DFT results

We ran GGA-PBEsol on tetragonal BaMn2Sb2 (I4/mmm) (cell parameters taken from BaMn2As2) and found that its electronic density of states near the Fermi level (within about 0.2 eV) is 0.438 states/eV per atom and its largest on-site spin moment is 2.950 Bohr magnetons. In the lab, unstrained BaMn2Sb2 (tetragonal ThCr2Si2-type, I4/mmm) shows an ordered moment of 3.83 μB (single crystal, for Mn, 6 K, single-crystal neutron diffraction).

We ran GGA-PBE on stannite Cu2FeSnS4 (+4.5% [110] uniaxial strain, lateral dimensions fixed) and found that its electronic density of states near the Fermi level (within about 0.2 eV) is 0.342 states/eV per atom, its near-EF spin polarization is -61.76 %, its largest on-site spin moment is 3.113 Bohr magnetons, its E(ε) − E(0) is 13.13 meV atom⁻¹ and its σ (uniaxial, tension positive) is 4.624 GPa.

We ran GGA-PBE on rhombohedral CrMoN2 (R-3m) (remark: not the ground state) and found that its electronic density of states near the Fermi level (within about 0.2 eV) is 0.521 states/eV per atom, its ⟨vF⟩ is 4.129 10⁵ m/s, its near-EF spin polarization is 36.51 % and its largest on-site spin moment is 2.768 Bohr magnetons.

When tetragonal YGaN2 (P4/mmm) (3 GPa) is calculated with GGA-PBE (remark: doubtful), the electronic density of states near the Fermi level (within about 0.2 eV) is 0.134 states/eV per atom.

We ran optB88-vdW on hexagonal AuCdSn2 (P-6m2) and found that its electronic density of states near the Fermi level (within about 0.2 eV) is 0.476 states/eV per atom.

We ran LDA on tetragonal VWO5 (I4mm) (6 GPa) and found that its electronic density of states near the Fermi level (within about 0.2 eV) is 0.278 states/eV per atom.

When trigonal SnSi4C (P3m1) (under biaxial strain of -0.8% in the (0001) plane) is calculated with r²SCAN, the electronic density of states near the Fermi level (within about 0.2 eV) is 0.186 states/eV per atom, the E(ε) − E(0) is 1.273 meV atom⁻¹ and the avg. in-plane stress (+ = tension) is -1.249 GPa.

We ran GGA-PBEsol on B2 YZn (Pm-3m) and found that its electronic density of states near the Fermi level (within about 0.2 eV) is 1.142 states/eV per atom, its ⟨vF⟩ is 2.914 10⁵ m/s, its arithmetic mean of the Voigt and Reuss shear moduli is 34.77 GPa, its Hill-averaged Young's modulus is 88.77 GPa, its elastic stiffness constant C11 is 95.75 GPa and its elastic stiffness constant C12 is 51.50 GPa. Measurements on it find a C11 of 94 GPa and a C12 of 46.5 GPa (single crystal, single-crystal measurement).

When a sheet of FeCoSeTe is calculated with GGA-PBE (remark: doubtful), the electronic density of states near the Fermi level (within about 0.2 eV) is 0.492 states/eV per atom.

We ran GGA-PBE on B2 RhAl and found that its electronic density of states near the Fermi level (within about 0.2 eV) is 0.278 states/eV per atom, its ⟨vF⟩ is 5.488 10⁵ m/s, its arithmetic mean of the Voigt and Reuss shear moduli is 92.66 GPa, its Hill-averaged Young's modulus is 239.8 GPa, its elastic stiffness constant C11 is 290.2 GPa and its elastic stiffness constant C12 is 146.1 GPa.

When tetragonal Th2BiPTe2 (P-4m2) is calculated with PBEsol+SOC, the electronic density of states near the Fermi level (within about 0.2 eV) is 0.419 states/eV per atom.

When orthorhombic HfSnS4 (Cmmm) is calculated with GGA-PBEsol, the electronic density of states near the Fermi level (within about 0.2 eV) is 0.107 states/eV per atom.

We ran GGA-PBEsol on orthorhombic IrAgCu2 (Pmm2) and found that its electronic density of states near the Fermi level (within about 0.2 eV) is 0.761 states/eV per atom and its ⟨vF⟩ is 3.681 10⁵ m/s.

We ran WC on orthorhombic Sr2ZrRuO6 (Amm2) (2 GPa) (remark: doubtful) and found that its electronic density of states near the Fermi level (within about 0.2 eV) is 0.367 states/eV per atom and its largest on-site spin moment is 0.707 Bohr magnetons.

We ran LDA on hexagonal HfTaN2 (P-6m2) and found that its electronic density of states near the Fermi level (within about 0.2 eV) is 0.329 states/eV per atom.

When orthorhombic AsTaTe4 (Cmmm) (2 GPa) is calculated with GGA-PBE (remark: doubtful), the electronic density of states near the Fermi level (within about 0.2 eV) is 0.379 states/eV per atom.